Stillinger-Weber (force field) run on monoclinic HgZn4SeTe4 (#8), (001) plane strained biaxially by -0.75% finished: average volume per atom = 27.9 Å3/atom
DFT (LDA) run on orthorhombic MgZn2O3 (#71) finished: calculated Eg^dir = 2.391 eV [measured: MgZn2O3 (alloy, P63mc): band gap = 3.99 eV (film, optical transmission)]
r²SCAN+D4 run on tetragonal ZnCN2 (#122) finished: average volume per atom = 12.9 Å3/atom [measured: volume = 13.16 Å³/atom (293 K, diffraction)]
MGGAC run on tetragonal AuIn4AlSe8 (#111) finished: conduction-band effective mass = 0.20 m0
DFT (r2SCAN) run on tetragonal MgTi2Cr (#123), lattice parameters set to MgTi2Mo values (remark: without LO-TO splitting) finished: highest-frequency Γ mode without LO–TO splitting = 296 cm-1
DFT (PBEsol) run on tetragonal Sc2ZrIn (#123), (001) plane strained biaxially by +2% finished: average volume per atom = 22.5 Å3/atom
DFT (r2SCAN) run on tetragonal ZrAlGa2 (#123) finished: ΔEf = -0.49 eV/atom
DFT (PBEsol) run on orthorhombic SrRuFeGe2 (#22) finished: average volume per atom = 18.0 Å3/atom
DFT (PBEsol) run on orthorhombic BeHgMnSe3 (#44) (remark: not the ground state) finished: density of states N(E) averaged over approximately EF ± 0.2 eV = 0.022 states/eV per atom, near-EF spin polarization = 15.46 %, largest atomic spin magnetic moment = 4.230 μ_B
DFT (PBEsol) run on monoclinic Ta2MoCN2 (#6) finished: ρ(300 K) = 19.6 micro-ohm cm
DFT (PBEsol) run on D03 Mn3Si (remark: doubtful) finished: lowest Γ-point phonon frequency excluding acoustic modes (imaginary reported as negative) = 224.4 cm-1
SevenNet-0+D3(BJ) (machine-learned potential) run on spinel ZnGa2O4, uniaxial strain ∥ [110]: +3% finished: lowest Γ-point phonon frequency excluding acoustic modes (imaginary reported as negative) = 106.7 cm-1
r²SCAN+D4 run on monoclinic Zn3STeSe (#9) (remark: doubtful: it includes the strain energy of another functional's geometry) finished: ΔEf = -0.78 eV/atom
DFT (PBEsol) run on cubic CuInAl4O8 (#216) finished: ΔEf = -2.48 eV/atom
DFT (r2SCAN) run on orthorhombic Fe3CuNi2Ge2 (#69) (remark: doubtful) finished: B0 = 164 GPa
DFT (r2SCAN) run on tetragonal V4Cr (#87) finished: B0 = 207 GPa